Simulation summary

HSE06, of the electrons alone, at long wavelengths run on Lu2Te4O11 (C2/c) finished: birefringence = 0.275, real part of the refractive index = 2.039
r²SCAN, of the electrons alone, at long wavelengths run on Y2Ge3O9 (P63/m) finished: birefringence = 0.026, real part of the refractive index = 1.776
r²SCAN, of the electrons alone, at long wavelengths run on tellurobismuthite (dibismuth tritelluride) finished: birefringence = 1.066, real part of the refractive index = 4.784; vs experimental value: refractive index 9.2 (single crystal, at 11000 nm, 118 K, infrared)
r²SCAN, of the electrons alone, at long wavelengths run on ilmenite-type MgSnO3 (R-3) finished: birefringence = 0.089, real part of the refractive index = 1.889